Simulation summary

## InGaSSe2 (#9)
DFT (r2SCAN) results
average electronic part of the relative permittivity: 5.005
long-wavelength index of refraction (isotropic average): 2.237

## Na3Ca3AsSb2 (#189)
DFT-PBEsol results
remark: doubtful
average electronic part of the relative permittivity: 9.741
long-wavelength index of refraction (isotropic average): 3.121

## β-lutetium disilicate, at a pressure of 8 GPa
hybrid DFT (HSE06) results
calculated lowest direct band-gap energy E_dir: 6.669 eV
measured: Lu2Si2O7 (C2/m) at ambient pressure: optical gap = 7.15 eV (10 K, exciton peak in synchrotron VUV luminescence excitation)

## Mo-Ag-Cu compound Mo2Ag2Cu (#107), at a pressure of 12 GPa
HSE12s+SOC results
density of electronic states g(E) within roughly 0.2 eV on either side of the Fermi level: 0.522 states/eV per atom

## InGa3Sb4Se4 (#8)
PET-OMAD-S+D3(BJ) (machine-learned potential) results
G_VRH: 14.10 GPa
isotropic Young's modulus in the Voigt–Reuss–Hill (VRH) scheme: 36.18 GPa
maximum zone-centre phonon frequency ω_max of the modelled cell: 259.5 1/cm
alloy formation enthalpy from the Pm parent compounds InSbSe and GaSbSe: 6.630 meV/atom
Poisson's ratio (Voigt–Reuss–Hill average): 0.283

## hafnium gallium nitride (Hf2GaN) (#160), at a pressure of 5 GPa
SCAN results
V/N: 14.7 Å^3/atom

## cadmium zinc selenide (Cd2ZnSe3) (#119), at a pressure of 6 GPa
r2SCAN0 results
calculated bandgap: 2.87 eV
measured: Cd2ZnSe3 (alloy, P63mc) at ambient pressure: band gap = 1.99 eV (295 K, photoluminescence)

## LiBaSF (#129)
r2SCAN+D4 results
m_e*: 0.71 m₀

## Pd-Ag compound PdAg7 (#225)
optB86b-vdW results
E_form: -0.03 eV per atom

## K2Rb2SeTe (#160)
AM05 results
remark: doubtful: it includes the strain energy of another functional's geometry
E_form: -1.00 eV per atom

## rock-salt CdS (Fm-3m), +2% biaxial strain in the (001) plane
evGW@r2SCAN results
calculated bandgap: 1.15 eV
measured: unstrained CdS (P63mc): band gap = 2.5 eV (298 K)

## barium zirconium lead oxide (Ba2ZrPbO6) (#87)
mBEEF results
calculated bandgap: 2.41 eV